Computed values

r2SCAN predicts that Ta2Be2Ge (P4/mbm) has a formation energy of -0.19 eV/atom.

r2SCAN predicts that ZrNi2Ir (P4/mmm) has a formation energy of -0.56 eV/atom.

r2SCAN+D4 predicts that AlGeS3 (R-3) has a formation energy of -0.76 eV/atom.

r2SCAN predicts that BiSbS2I2 (Pmn21) has a formation energy of -0.43 eV/atom.

r2SCAN gives Li2BeSi (R3m) a formation energy of -0.18 eV/atom.

HSE06+D3 predicts that Hf5Se2S13 (P21/m) has a formation energy of -1.39 eV/atom.

r2SCAN+D4 gives ICl (Aem2) a formation energy of -0.19 eV/atom. When ICl (α, P21/c) is measured, the formation enthalpy is -8.44 kcal/mol, or -0.183 eV/atom (298 K).

r2SCAN predicts that SrCuAsN (P4/nmm) has a formation energy of -0.60 eV/atom.

r2SCAN+D4 predicts that LiAuC2 (P-6m2) has a formation energy of 0.21 eV/atom.

r2SCAN predicts that LiSrFe4Si4 (P4/mmm) has a formation energy of -0.15 eV/atom.

r2SCAN predicts that LiNiSb (R-3m) has a formation energy of -0.27 eV/atom.

r2SCAN+rVV10 gives Ga2S3 (Imm2) a formation energy of -0.81 eV/atom. Experiment gives Ga2S3 (Cc) a formation enthalpy of -516 kJ/mol (298 K, thermochemical tables).

r2SCAN+rVV10 gives NaAgBr2 (P4/mmm) a formation energy of -1.11 eV/atom.

LDA gives Cs2PdAuCl5 (P4/mmm) a formation energy of -1.28 eV/atom.

r2SCAN gives AcAu5In (I-4m2) a formation energy of -0.57 eV/atom.

r2SCAN gives PbSn2 (I41/amd) a formation energy of 0.09 eV/atom.

r2SCAN predicts that Tb3AuSnS7 (P63) has a formation energy of -1.61 eV/atom.

PBE gives KHf2N3 (I4/mmm) a formation energy of -1.34 eV/atom.

r2SCAN gives Rb6Cd8O11 (P21/c) a formation energy of -1.25 eV/atom.

rev-vdW-DF2 predicts that Rb2Cu2GeS4 (C222) has a formation energy of -0.70 eV/atom.

r2SCAN+D3 gives HCN (Imm2) a formation energy of 0.31 eV/atom.

r2SCAN+rVV10 gives Zn2PoO3Br2 (Pccn) a formation energy of -1.22 eV/atom.

r2SCAN gives WOBr3 (P21/c) a formation energy of -1.10 eV/atom. In the lab, WOBr3 (phase not stated) shows a formation enthalpy of -527 kJ/mol (single crystal).

r2SCAN gives Rb2PbF6 (P31c) a formation energy of -2.62 eV/atom.

r2SCAN+rVV10 predicts that InAlS3 (R3m) has a formation energy of -0.93 eV/atom.

vdW-DF3-opt2 predicts that geikielite (MgTiO3) has a formation energy of -3.19 eV/atom. In the lab, MgTiO3 (R-3) shows a formation enthalpy of -1572.6 kJ/mol (trigonal, 298 K).

r2SCAN predicts that Ca2Mg2WSb2O12 (C2/m) has a formation energy of -2.45 eV/atom.

r2SCAN+rVV10 predicts that PbHfBr6 (R-3) has a formation energy of -1.35 eV/atom.

r2SCAN+rVV10 gives OsSb2Te (P21/c) a formation energy of -0.14 eV/atom.

r2SCAN gives Tl2BiInS4 (R-3m) a formation energy of -0.58 eV/atom.

r2SCAN gives HfZrN (Cmmm) a formation energy of -1.37 eV/atom.

r2SCAN predicts that Mg2In (Pnma) has a formation energy of -0.12 eV/atom.